Calculated properties

At the r2SCAN+rVV10 level, SrSnS3 in P63mc shows a ΔEf of -1.17 eV per atom. At the PBE0@PBE level, trigonal ordered Mg0.5Cd0.25Zn0.25Te in P3m1, #156 shows a computed E_gap of 2.68 eV. Measurements on unstrained AlSb (zincblende, F-43m) find a band gap of 1.63 eV. At the HSE06@PBE level, AlSb in F-43m (-2% uniaxial strain along [111]) shows a computed E_gap of 1.50 eV. According to optB86b-vdW, rhombohedral Li9P2N in R-3m, #166 (-1.5% isotropic strain within the (10-10) plane) (remark: doubtful) has a me* of 0.37 m0. At the SevenNet-l3i5 (machine-learned potential) level, trigonal ordered Cd0.5Zn0.5Te in P3m1, #156 shows an atomic volume of 33.0 Å^3/atom. According to GGA-PBEsol, Zr2MoCN2 in P3m1 has an atomic volume of 11.3 Å^3/atom. In the lab, unstrained HgCr2S4 (Fd-3m) shows an ordered moment of 2.71 μB (for Cr, 4.2 K). At the r2SCAN meta-GGA level, spinel mercury chromium sulfide ([110] axis strained uniaxially by -3%) shows a maximum atom-resolved spin moment of 3.034 μ_B. At the SCAN level, orthorhombic ordered Ge0.375Si0.625 in Cmm2, #35 ([010] axis strained uniaxially by +1.6%) shows a computed E_gap of 0.60 eV. According to PBE+D3(BJ), WMoSSe3 in Cm (remark: doubtful) has a me* of 0.53 m0. Measurements on unstrained WSe2 (P63/mmc) find a smallest direct gap of 1.62 eV (300 K, piezoreflectance). According to PBE0@PBE, 2H-tungsten diselenide (-1.5% isotropic strain within the (0001) plane) has a computed smallest valence-to-conduction band gap at the same k-point of 3.013 eV. At the WC level, tetragonal ordered Hf0.25Zr0.25Ti0.5O2 in I-4, #82 shows a computed E_gap of 3.18 eV. According to DFT-LDA, tetragonal HgBr2 (mercuric bromide) in P42/nmc, #137 (-3% isotropic strain within the (001) plane) (remark: without LO-TO splitting) has a highest optical phonon frequency at Γ of 179 1/cm. According to mBJ, calcite-type nickel carbonate has a magnetic moment of 0.00 μB/atom. According to PET-MAD-S 1.6+D3(BJ) (machine-learned potential), tetragonal SrPbBr4 in P4/nmm, #129 has an atomic volume of 32.1 Å^3/atom. At the PET-OMat-S (machine-learned potential) level, trigonal PbZnSe2 in P3m1, #156 shows an elastic stiffness constant C11 of 53.54 GPa, an elastic stiffness constant C12 of 22.80 GPa, an elastic stiffness constant C13 of 18.01 GPa, an elastic stiffness constant C33 of 41.44 GPa and an elastic stiffness constant C44 of -10.01 GPa. According to RPBE, trigonal Cu2ScAlO4 in P-3m1, #164 has a ΔEf of -2.04 eV per atom. According to r2SCAN+rVV10, NbRuSi in F-43m has a ΔEf of -0.37 eV per atom. At the revPBE level, L12 Fe3Pd shows a magnetic moment of 2.12 μB/atom. According to DFT-LDA, rhombohedral ordered CdS0.5Se0.5 in R3m, #160 has an atomic volume of 25.3 Å^3/atom. According to GGA-PBEsol, trigonal Au3Cu5Sb8 in P-3m1, #164 ((0001) plane strained biaxially by +2%, remaining dimensions unchanged) has a density of electronic states g(E) within roughly 0.4 eV on either side of the Fermi level of 0.436 states/eV per atom, a strain-induced change in total energy of 10.20 meV atom⁻¹ and a mean in-plane stress (negative in compression) of 3.965 GPa. According to GGA-PBEsol, orthorhombic ZnGaAlO4 in Imma, #74 (+0.5% isotropic strain within the (001) plane) has a lattice constant a of 5.804 Å, a lattice constant b of 5.878 Å, a unit cell dimension c of 8.197 Å, a D_calc of 5.371 g/cc, an average nearest-neighbor distance of 1.939 Å and a distance from gallium to the closest atom in its first coordination shell of 1.987 Å. According to GGA-PBEsol, tetragonal RbSn2PCl6 in P4/mmm, #123 has a density of electronic states g(E) within roughly 0.2 eV on either side of the Fermi level of 1.396 states/eV per atom. At the r2SCAN meta-GGA level, HfCrC in Pnma (on the lattice of HfMoC) shows a density of electronic states g(E) within roughly 0.4 eV on either side of the Fermi level of 0.667 states/eV per atom. According to SevenNet-l3i5 (machine-learned potential), tetragonal LiCu2Al2 in P4/nmm, #129 has a frequency of the lowest Γ-point optical mode (negative values denote imaginary frequencies) of 56.45 1/cm. According to r2SCAN meta-GGA, monoclinic Ag2CO3 (silver carbonate) in P21/m, #11 (remark: without LO-TO splitting) has a highest optical phonon frequency at Γ of 1515 1/cm. In experiments on BaO (Fm-3m), the highest zone-centre phonon is 146 cm⁻¹ (infrared TO mode). At the r2SCAN meta-GGA level, B1 barium oxide (remark: without LO-TO splitting) shows a highest optical phonon frequency at Γ of 114 1/cm. At the r2SCAN meta-GGA level, monoclinic HfWV2O8 in P2, #3 (remark: doubtful: it includes the strain energy of another functional's geometry) shows a ΔEf of -2.75 eV per atom. According to HSE06 hybrid DFT, trigonal ordered CuIn0.5Ga0.5O2 in P-3m1, #164 (+2.4% isotropic strain within the (0001) plane) has a computed E_gap of 1.56 eV. At the PET-OMAD-S (machine-learned potential) level, rhombohedral Ta4Ge3 in R3m, #160 shows an atomic volume of 16.8 Å^3/atom. At the PET-MAD-S 1.6 (machine-learned potential) level, cubic Tl2SnCl6 (thallium hexachlorostannate) in Fm-3m, #225 (-0.8% isotropic strain within the (110) plane) shows a strain-induced change in total energy of 0.399 meV atom⁻¹ and a mean in-plane stress (negative in compression) of -0.285 GPa. At the GGA-PBEsol level, tetragonal La2RuAlO6 in P4/mmm, #123 (under 7.5 GPa pressure) shows an atomic volume of 11.0 Å^3/atom. According to rSCAN, a sheet of CoC2N2S2 (+1% biaxial strain in its plane) has a maximum atom-resolved spin moment of 0.834 μ_B.